First-principles data

1. MgZnO2 (R-3m), ε_biax = +2% in the (0001) plane: PBE unit cell dimension a 3.102 Å, unit cell dimension c 14.64 Å, calculated density 4.966 g/cm³, mean nearest-neighbour (NN) spacing 2.157 Å, smallest first-neighbour distance of magnesium 2.146 Å, d_max from Mg to its first coordination shell 2.146 Å
2. SnSiO4 (Cmmm), +1.5% biaxial strain in the (010) plane: PBEsol unit cell dimension a 6.370 Å, b-axis length 6.416 Å, unit cell dimension c 3.001 Å, calculated density 5.709 g/cm³, mean nearest-neighbour (NN) spacing 1.863 Å, smallest first-neighbour distance of tin 2.049 Å
3. ZrTi2N3 (I4/mmm): PBE unit cell dimension a 3.109 Å, unit cell dimension c 13.14 Å, calculated density 5.989 g/cm³, mean nearest-neighbour (NN) spacing 2.102 Å
4. SrAl2TiO6 (R32), at a pressure of 7.5 GPa: r²SCAN unit cell dimension a 5.137 Å, unit cell dimension c 12.70 Å, calculated density 4.898 g/cm³, mean nearest-neighbour (NN) spacing 1.899 Å, smallest first-neighbour distance of oxygen 1.808 Å, d_max from O to its first coordination shell 1.969 Å
5. In3SbP2 (I-4m2), ε_biax = -1.5% in the (110) plane: PBE unit cell dimension a 4.399 Å, unit cell dimension c 18.12 Å, calculated density 5.005 g/cm³, mean nearest-neighbour (NN) spacing 2.639 Å, smallest first-neighbour distance of phosphorus 2.606 Å, d_max from P to its first coordination shell 2.609 Å
6. ScPb2TaO6 (Amm2), ε_biax = -1% in the (001) plane: PBE unit cell dimension a 8.089 Å, b-axis length 5.789 Å, unit cell dimension c 5.997 Å, calculated density 8.708 g/cm³, mean nearest-neighbour (NN) spacing 2.051 Å, smallest first-neighbour distance of lead 2.430 Å
7. HfPtSi (Pnma): PBEsol unit cell dimension a 6.525 Å, b-axis length 3.865 Å, unit cell dimension c 7.494 Å, calculated density 14.12 g/cm³, mean nearest-neighbour (NN) spacing 2.547 Å, smallest first-neighbour distance of hafnium 2.719 Å [measured: a = 6.549, b = 3.883, c = 7.506 Å (diffraction, on the paper's own axes)]
8. Ge2As2Te5 (P-3m1), [11-20] axis strained uniaxially by +1%: rev-vdW-DF2 unit cell dimension a 4.155 Å, unit cell dimension c 16.57 Å, calculated density 6.217 g/cm³, mean nearest-neighbour (NN) spacing 2.916 Å, smallest first-neighbour distance of germanium 2.959 Å, d_max from Ge to its first coordination shell 2.989 Å [measured: unstrained Ge2As2Te5 (trigonal, P-3m1): a = 4.084, c = 17.01 Å, density 6.3 g/cm³ (X-ray density)]
9. Cd4Al6O12S (I-43m): PBE unit cell dimension a 8.943 Å, calculated density 3.880 g/cm³, mean nearest-neighbour (NN) spacing 1.887 Å [measured: a = 8.82 Å (powder)]
10. titanium dioxide (P3_221), ε_biax = +1.2% in the (11-20) plane: PBEsol unit cell dimension a 5.742 Å, unit cell dimension c 6.349 Å, calculated density 2.226 g/cm³, mean nearest-neighbour (NN) spacing 1.811 Å, smallest first-neighbour distance of titanium 1.808 Å, d_max from Ti to its first coordination shell 1.814 Å [measured: unstrained TiO2 (rutile, P42/mnm): density 4.17 g/cm³]
11. CaAu2ZrSn2 (R3m): PBE unit cell dimension a 4.678 Å, unit cell dimension c 23.27 Å, calculated density 8.614 g/cm³, mean nearest-neighbour (NN) spacing 2.818 Å
12. NbSnS2Se2 (P3m1): rev-vdW-DF2 unit cell dimension a 3.600 Å, unit cell dimension c 11.98 Å, calculated density 5.357 g/cm³, mean nearest-neighbour (NN) spacing 2.585 Å
13. aluminum niobate (P2_1/c): PBEsol unit cell dimension a 4.815 Å, b-axis length 4.868 Å, unit cell dimension c 4.820 Å, calculated density 5.408 g/cm³, mean nearest-neighbour (NN) spacing 1.919 Å, angle β between the conventional lattice vectors a and c 91.68 deg
14. Li4Ti5Ni3O16 (Cm): PBE+U unit cell dimension a 10.30 Å, b-axis length 5.830 Å, unit cell dimension c 9.575 Å, angle β between the conventional lattice vectors a and c 91.60 deg
15. MgO2 (Pa-3): LDA unit cell dimension a 4.777 Å, calculated density 3.431 g/cm³, mean nearest-neighbour (NN) spacing 1.668 Å, smallest first-neighbour distance of oxygen 1.475 Å, d_max from O to its first coordination shell 1.475 Å [measured: density 3.3 g/cm³; MgO2 (Pa-3): a = 4.839 Å (nanostructure, powder XRD matched to a JCPDF card)]
16. Bi3Te2Se (P3m1), ε_biax = +0.5% in the (0001) plane: PBE+D3(BJ) unit cell dimension a 4.383 Å, unit cell dimension c 23.20 Å, calculated density 8.270 g/cm³, mean nearest-neighbour (NN) spacing 3.041 Å, smallest first-neighbour distance of selenium 2.916 Å, d_max from Se to its first coordination shell 2.932 Å
17. Sb4Se3Te3, sheet: PBE unit cell dimension a 4.192 Å, b-axis length 7.259 Å, mean nearest-neighbour (NN) spacing 2.912 Å, height difference Δz between the highest and lowest atoms 7.281 Å, smallest first-neighbour distance of antimony 2.810 Å, d_max from Sb to its first coordination shell 3.156 Å
18. Sr3ZrTiO7 (I4mm): PBEsol unit cell dimension a 4.027 Å, unit cell dimension c 20.48 Å, calculated density 5.138 g/cm³, mean nearest-neighbour (NN) spacing 2.127 Å
19. In4Ga4SSe7 (P3m1), at 8 GPa: PBE+D3(BJ) unit cell dimension a 3.709 Å, unit cell dimension c 30.15 Å, calculated density 6.117 g/cm³, mean nearest-neighbour (NN) spacing 2.477 Å, smallest first-neighbour distance of selenium 2.432 Å, d_max from Se to its first coordination shell 2.568 Å
20. 2H-silicon carbide (P6_3mc): PBE unit cell dimension a 3.091 Å, unit cell dimension c 5.072 Å, calculated density 3.174 g/cm³, mean nearest-neighbour (NN) spacing 1.892 Å, shortest Si nearest-neighbor distance 1.892 Å [measured: a = 3.081, c = 5.039 Å (α, wurtzite), density 3.2 g/cm³ (2H wurtzite, single crystal, X-ray density, X-ray diffraction)]
21. delafossite CuRhO2 (R-3m), [1-100] axis strained uniaxially by +0.8%: r²SCAN unit cell dimension a 3.106 Å, unit cell dimension c 17.03 Å, calculated density 6.983 g/cm³, mean nearest-neighbour (NN) spacing 1.887 Å, smallest first-neighbour distance of copper 1.832 Å, d_max from Cu to its first coordination shell 1.832 Å [measured: unstrained CuRhO2 (R-3m): a = 3.075, c = 17.165 Å (diffraction)]
22. CdHgZn2S4 (P3m1), ε_biax = +1% in the (0001) plane: r²SCAN unit cell dimension a 4.006 Å, unit cell dimension c 13.14 Å, calculated density 5.200 g/cm³, mean nearest-neighbour (NN) spacing 2.414 Å, smallest first-neighbour distance of zinc 2.325 Å, d_max from Zn to its first coordination shell 2.414 Å
23. lanthanum yttrium oxide (Cm), ε_biax = +1% in the (001) plane: LDA unit cell dimension a 14.53 Å, b-axis length 3.577 Å, unit cell dimension c 8.743 Å, calculated density 6.176 g/cm³, mean nearest-neighbour (NN) spacing 2.262 Å, smallest first-neighbour distance of oxygen 2.201 Å
24. sodium bismuth titanate (P4mm): LDA unit cell dimension a 5.383 Å, unit cell dimension c 4.033 Å, calculated density 6.021 g/cm³, mean nearest-neighbour (NN) spacing 1.953 Å, smallest first-neighbour distance of oxygen 1.765 Å, d_max from O to its first coordination shell 1.935 Å [measured: Na0.5Bi0.5TiO3 (alloy, rhombohedral perovskite, R3c): density 6.01 g/cm³ (ceramic, X-ray density, powder XRD Rietveld)]
25. CdMgSn2O6 (R3), ε_biax = -1.2% in the (11-20) plane: PBE unit cell dimension a 5.413 Å, unit cell dimension c 14.47 Å, calculated density 6.314 g/cm³, mean nearest-neighbour (NN) spacing 2.081 Å, smallest first-neighbour distance of oxygen 2.057 Å, d_max from O to its first coordination shell 2.227 Å
26. Sn2CO6 (C222): PBE unit cell dimension a 5.468 Å, b-axis length 9.140 Å, unit cell dimension c 6.074 Å, calculated density 3.779 g/cm³, mean nearest-neighbour (NN) spacing 1.643 Å
27. Y2Ni8GaAl (Cmmm), ε_biax = +1% in the (010) plane: PBEsol unit cell dimension a 4.980 Å, b-axis length 8.286 Å, unit cell dimension c 8.010 Å, calculated density 7.476 g/cm³, mean nearest-neighbour (NN) spacing 2.479 Å, smallest first-neighbour distance of aluminum 2.417 Å
28. Ag5In3Sb4 (Pmm2): PBEsol unit cell dimension a 4.118 Å, b-axis length 4.139 Å, unit cell dimension c 16.00 Å, calculated density 8.347 g/cm³, mean nearest-neighbour (NN) spacing 2.944 Å, smallest first-neighbour distance of antimony 2.891 Å
29. Sr3FeNiO6 (R-3c): PBE+U unit cell dimension a 9.698 Å, unit cell dimension c 10.82 Å
30. Cd7S5Se2 (I-4m2): PBEsol unit cell dimension a 4.180 Å, unit cell dimension c 41.29 Å, calculated density 5.088 g/cm³, mean nearest-neighbour (NN) spacing 2.546 Å
31. LaBiAl2O6 (R32), ε_biax = +2% in the (0001) plane: PBEsol unit cell dimension a 5.476 Å, unit cell dimension c 12.89 Å, calculated density 7.409 g/cm³, mean nearest-neighbour (NN) spacing 2.034 Å, smallest first-neighbour distance of oxygen 1.928 Å, d_max from O to its first coordination shell 1.942 Å
32. HfCoSn (P-62c): PBE unit cell dimension a 7.113 Å, unit cell dimension c 7.146 Å [measured: a = 7.131, c = 7.054 Å (single crystal, single-crystal X-ray diffraction)]